Computed values

Crystal  Space group  Case  Functional  Remark  Result  experimental value
tetragonal Al4PtNiCo4Ir2Ti4  I-42m  +2% [001] uniaxial strain  r2SCAN meta-GGA  -  cell volume per atom 13.5 Å3/atom  -
cubic HgSrBaGe  F-43m  -  r2SCAN meta-GGA  -  cell volume per atom 32.1 Å3/atom  -
LiLa2AuO2Te2  P-4m2  on the lattice of LiLa2AuO2Se2  TM  -  theoretical minimum direct band gap 1.355 eV  -
tetragonal Al2Ru  I4/mmm  +1% [110] uniaxial strain  r2SCAN meta-GGA  -  reflectance at 589 nm 42.67 %; refractive index at 589 nm 4.576; k at 589 nm 0.915; refractive index at 193 nm 2.311; k at 193 nm 2.510  -
monoclinic Co2CaBaO8  C2  in the unit cell of BaCaIr2O8  SOGGA  -  largest single-site spin moment (m_max) 1.217 μB  -
rhombohedral LiH3N3C3Se3Cl  R3m  at 4 GPa  r²SCAN+D3(BJ)  -  theoretical minimum direct band gap 1.430 eV  -
hexagonal GaZnTi  P63/mmc  -  HSE06 hybrid DFT  -  elastic constant C33 224.7 GPa; elastic constant C44 90.52 GPa; Poisson's ratio νH in the Hill approximation 0.215; polycrystalline longitudinal sound velocity 5.937 km s⁻¹; vt (polycrystal) 3.576 km s⁻¹; θD from elastic constants 475.5 K  -
Mo2AlN  P63/mmc  -  DFT (PBEsol)  -  cell volume per atom 12.5 Å3/atom  -
orthorhombic CO2  C2221  -  r2SCAN meta-GGA  -  cell volume per atom 7.9 Å3/atom  CO2 (Pa-3): volume = 14.82 Å³/atom (150 K, diffraction)
RbKNaCuF6  F-43m  -  r2SCAN meta-GGA  -  cell volume per atom 14.1 Å3/atom  -
trigonal ZrLiCsF6  P312  (0001) plane strained biaxially by -3%  HSE06 hybrid DFT  -  theoretical VBM–CBM gap 9.17 eV  -
monoclinic Ta2Sr2O7  C2/m  -  SevenNet-0 (machine-learned potential)  without LO-TO splitting  highest phonon wavenumber at q = 0 (without LO–TO splitting) 852 cm-1  -
trigonal InBN2  P3m1  in the unit cell of GaBN2  evGW0@r²SCAN  -  theoretical VBM–CBM gap 2.90 eV  -
orthorhombic HgCdMgS3  Imm2  -  DFT (PBEsol)  -  cell volume per atom 24.2 Å3/atom  -
trigonal Mo2VSe2Te4  P3m1  in the unit cell of HfMo2Se2Te4  rVV10  -  average nearest-neighbor distance 2.718 angstrom; mean V-site bond distance (CN = 6) 2.607 angstrom  -
MgMnIn4Se8  R3m  -  HSE06 hybrid DFT  not the ground state; doubtful: it includes the strain energy of another functional's geometry  E_form -0.79 eV atom⁻¹  -
monoclinic Al5N2Sb3  Cm  -  r2SCAN meta-GGA  -  E_form -0.44 eV atom⁻¹  -
cubic WSr3O6  Fm-3m  at 3 GPa  r2SCAN meta-GGA  doubtful  mh* (harmonic average over directions) 1.732 m_0  -
monoclinic MoTa2Ge2Si4  C2  -  r2SCAN meta-GGA  -  cell parameter a 4.770 angstrom; lattice parameter b 8.361 angstrom; unit-cell parameter c 6.598 angstrom; theoretical density 9.030 g/cm³; average nearest-neighbor distance 2.565 angstrom; angle between the a and c axes of the conventional cell 90.12 °  -
cubic AlCoMnTa  F-43m  under biaxial strain of +2.4% in the (110) plane, other dimensions fixed  DFT (PBEsol)  -  elastic strain energy 22.93 meV per atom; ⟨σ∥⟩ (tension positive) 11.48 GPa  -
monoclinic Mo2La2C3  C2/m  -  PBEsol+DMFT  -  max. long-lived d moment (PM state) 0.065 μB; maximum instantaneous local moment of a d shell 1.734 μB; quasi-particle mass in units of the bare band mass 1.053  -
Pd4NiCuSn2  Pmmm  -  HISS  -  compression modulus 158 GPa  -
monoclinic PtFe3  P2/m  -  DFT (PBEsol)  -  electronic density of states near the Fermi level (within about 0.2 eV) 0.779 states/eV per atom; mean Fermi velocity ⟨vF⟩ 3.467 10⁵ m/s; spin polarization P close to the Fermi level -44.77 %; largest single-site spin moment (m_max) 2.697 μB  PtFe3 (Pm-3m): ordered moment = 2.7 μB (for Fe)
Ti2CrN  P63/mmc  -  r2SCAN meta-GGA  -  E_form -0.88 eV atom⁻¹  -
NdNiO2  P4/mmm  -  r2SCAN meta-GGA  doubtful  cell volume per atom 12.5 Å3/atom  volume = 12.61 Å³/atom (diffraction)
rhombohedral BiAgS2  R-3m  -  DFT (PBEsol)  -  E_form -0.26 eV atom⁻¹  BiAgS2 (phase not stated): formation enthalpy = -118.6 kJ/mol (298 K, EMF)
tetragonal PtMnLaGe2  I-4m2  (001) plane strained biaxially by -2%  DFT (PBEsol)  -  cell parameter a 4.126 angstrom; unit-cell parameter c 10.75 angstrom; theoretical density 9.697 g/cm³; average nearest-neighbor distance 2.628 angstrom; shortest Mn nearest-neighbour distance 2.486 angstrom; longest center-to-vertex distance in the Mn coordination polyhedron 2.488 angstrom  -
tetragonal Mo8Cu  I4/mmm  -  r2SCAN meta-GGA  -  cell volume per atom 15.3 Å3/atom  -
In3S4  P-43m  -  PET-OMat-S (machine-learned potential)  -  E_form -0.48 eV atom⁻¹  -
monoclinic Al7P6Sb  Cm  -  BEEF-vdW  -  mh* (harmonic average over directions) 0.369 m_0  -
tetragonal HfTi3CN3  P4/mmm  -  PET-OMat-S (machine-learned potential)  -  E_form -1.56 eV atom⁻¹  -
hexagonal Ni3C  P6322  (10-10) plane strained biaxially by +1.5%  HSE06 hybrid DFT  -  electronic density of states near the Fermi level (within about 0.2 eV) 0.384 states/eV per atom; elastic strain energy 3.852 meV per atom; ⟨σ∥⟩ (tension positive) 4.469 GPa  -